Task: estimate the r²SCAN result for Ag5NO4Se (space group P4/nmm).
Answer: crystallographic density Dx 7.146 g cm⁻³, nearest-neighbor distance averaged over all atoms 1.951 Å, unit-cell parameter a 6.740 Å, cell parameter along the c axis 7.123 Å and average N-site bond length (4 nearest neighbors) 1.391 Å

Q: What does GGA-PBEsol give for tetragonal Ru₂VO₆ (space group P4₂/mnm, #136)?
A: The V/N is 10.0 Å3/atom.

Q: What does GGA-PBEsol give for orthorhombic Sr₉Cd₄Bi₉ (space group Pbam, #55) ((010)-plane biaxial strain: +1%)?
A: The DOS within ~0.4 eV of EF is 0.283 states/eV per atom, the E(ε) − E(0) is 1.295 meV per atom and the mean in-plane stress σ∥ (positive = tensile) is 0.587 GPa.

Q: What does r²SCAN give for tetragonal Mg₅CuIn (space group P4/mmm, #123)?
A: The crystallographic density Dx is 3.415 g cm⁻³, the nearest-neighbor distance averaged over all atoms is 2.805 Å, the unit-cell parameter a is 4.508 Å, the cell parameter along the c axis is 7.174 Å and the average Cu-site bond length (8 nearest neighbors) is 2.688 Å.

Q: What does GGA-PBEsol give for rhombohedral Al₃B₄N₆As (space group R3m, #160)?
A: The V/N is 8.9 Å3/atom.

Q: What does HSE give for MoCr4Al (space group F-43m) (+1.5% uniaxial strain along [110], other dimensions held)?
A: The DOS within ~0.2 eV of EF is 0.399 states/eV per atom, the E(ε) − E(0) is 3.621 meV per atom and the axial stress under uniaxial loading (tensile positive) is 5.947 GPa.

Q: What does GGA-PBEsol give for orthorhombic Pt₂Al (space group Pnma, #62) ((010)-plane biaxial strain: -2.4%)?
A: The V/N is 14.1 Å3/atom.

Q: What does HSE give for rhombohedral Al₂B₃P₄As (space group R3m, #160) ((0001)-plane biaxial strain: -2%)?
A: The theoretical band gap Eg is 0.68 eV.

Q: What does r2SCAN+rVV10 give for trigonal GeIn₄STe₆ (space group P3̄m1, #164)?
A: The unit-cell parameter a is 4.186 Å, the cell parameter along the c axis is 23.31 Å, the crystallographic density Dx is 6.242 g cm⁻³, the nearest-neighbor distance averaged over all atoms is 2.881 Å, the shortest Ge–neighbor distance in the first coordination shell is 2.945 Å and the longest Ge bond length in the first coordination shell is 2.945 Å.

Q: What does optB88-vdW give for trigonal Mo₂CrNbN₄ (space group P3̄m1, #164)?
A: The DOS within ~0.2 eV of EF is 0.464 states/eV per atom.

Task: estimate the revTPSS result for Heusler Co₂FeGa.
Answer: V/N 11.2 Å3/atom
Measurements on it find a volume of 11.80 Å³/atom (diffraction).

Task: estimate the HSEsol result for tetragonal WOS (space group P4/nmm, #129).
Answer: theoretical band gap Eg 0.00 eV

Task: estimate the PET-OMAD-S (machine-learned potential) result for W3Pt (space group Pm-3n) (+2% biaxial strain in the (001) plane).
Answer: V/N 15.9 Å3/atom

Q: What does LDA give for hexagonal Y₃FeIn₅ (space group P6̄2m, #189) (remark: not the ground state)?
A: The DOS within ~0.2 eV of EF is 0.895 states/eV per atom, the spin polarisation near the Fermi level is -57.39 %, the largest local spin magnetic moment μ_spin is 1.236 μB, the MAE (positive for easy axis) is 0.080 meV per atom, the magneto-crystalline anisotropy energy (MAE) per volume (positive values favour an easy axis) is 0.581 MJ/m³ and the element-resolved orbital moment for the most magnetic element is 0.169 μB.

Q: What does HSE give for rhombohedral AuIn₂Bi (space group R3m, #160) (fixed AgIn₂Bi cell)?
A: The DOS within ~0.2 eV of EF is 0.309 states/eV per atom and the ⟨vF⟩ is 11.17 10⁵ m/s.

Task: estimate the HSEsol result for BaGe6 (space group Cmcm).
Answer: V/N 23.1 Å3/atom
Experiment gives it a volume of 22.73 Å³/atom (293 K, diffraction).

Task: estimate the r²SCAN result for C14 TaCo2 (space group P63/mmc) (+3.6% biaxial strain in the (10-10) plane).
Answer: V/N 12.9 Å3/atom
Experiment gives unstrained TaCo2 (Fd-3m) a volume of 12.59 Å³/atom (diffraction).

Q: What does GGA-PBEsol give for hexagonal CrCo₅ (space group P6̄2m, #189) (remark: doubtful)?
A: The E_form is 0.03 eV/atom.

Q: What does PBEsol+DMFT give for cubic NbPt₃ (space group Pm3̄m, #221)?
A: The max. long-lived d moment (PM state) is 0.375 μB, the highest instantaneous on-site magnetic moment of the d electrons is 1.744 μB and the quasiparticle mass enhancement factor m*/mb is 1.171.

Task: estimate the r2SCAN+D3(BJ) result for triclinic C₈H₇BrSe₂ (space group P1̄, #2) (remark: doubtful).
Answer: harmonic mean of the directional hole effective masses 1.865 m_0

Q: What does HSE give for tetragonal Mg₂HgZn₂Se₅ (space group I4̄m2, #119)?
A: The theoretical minimum direct band gap is 1.903 eV.

Q: What does HSE give for CoAl2SO8 (space group Cmmm) (+1.6% biaxial strain in the (001) plane)?
A: The longest Al bond length in the first coordination shell is 2.056 Å and the lattice strain Δd/d0 of the (001) planes is -0.631 %.

Q: What does GGA-PBEsol give for Sc2VAsO8 (space group Amm2) (+2.25% biaxial strain in the (001) plane, other dimensions held)?
A: The photon energy at which the absorption coefficient reaches 10 μm⁻¹ is 3.673 eV, the reflectance (589 nm) is 14.75 %, the n at 589 nm is 2.247, the k at 589 nm is 0.000, the n at 193 nm is 2.030 and the k at 193 nm is 1.247.

Q: What does HSE give for orthorhombic MnFe₃PtNi (space group Pmm2, #25) (remark: doubtful: it includes the strain energy of another functional's geometry)?
A: The E_form is -0.04 eV/atom.

Q: What does r²SCAN give for Fe6PtPdAg2 (space group P4mm)?
A: The DOS within ~0.2 eV of EF is 0.660 states/eV per atom, the spin polarisation near the Fermi level is -60.70 % and the largest local spin magnetic moment μ_spin is 3.228 μB.

Q: What does GGA-PBEsol give for cubic Cr₆IrRh (space group Pm3̄, #200) ((001)-plane biaxial strain: -2%)?
A: The V/N is 11.8 Å3/atom.

Q: What does PBEsol+D3 give for tetragonal CaAg₂SnSe₄ (space group I4̄2m, #121)?
A: The harmonic mean of the directional hole effective masses is 0.331 m_0.

Q: What does r²SCAN give for orthorhombic SrV₁₀O₁₅ (space group Cmce, #64) (+2% strain applied along the [010] axis) (remark: doubtful; without LO-TO splitting)?
A: The maximum zone-center phonon frequency (no LO-TO splitting) is 612 cm^-1.

Q: What does GGA-PBEsol give for Ir2HgGa (space group P4/mmm) (remark: doubtful)?
A: The reflectance (589 nm) is 48.83 %, the k at 589 nm is 2.723 and the n at 193 nm is 2.412.

Q: What does r²SCAN give for orthorhombic AgGaTe₂ (space group Amm2, #38) (-2.4% strain applied along the [010] axis)?
A: The V/N is 30.9 Å3/atom.
Experiment gives unstrained AgGaTe2 (I-42d) a volume of 29.51 Å³/atom (diffraction).

Q: What does GGA-PBEsol give for tetragonal MnFe₂Ni (space group P4/mmm, #123) ((001)-plane biaxial strain: +0.8%) (remark: doubtful)?
A: The V/N is 10.6 Å3/atom.

Task: estimate the HSE result for orthorhombic Li₅MnPt₆ (space group Immm, #71) ((001)-layered antiferromagnetic order) (remark: doubtful: it includes the strain energy of another functional's geometry).
Answer: energy difference ΔE with respect to the ferromagnetically initialised state 7.90 meV per Mn atom